Simulation summary

| Compound | Space group | Theory | Average volume per atom [Å³/atom] | expt. |
|---|---|---|---|---|
| NbSbO4 | Cc | r2SCAN+U | 14 | NbSbO4 (Pna21): volume 13.47 Å³/atom (diffraction) |
| TiSi<sub>2</sub>O<sub>6</sub> | No. 5 | HSE06 | 15 | - |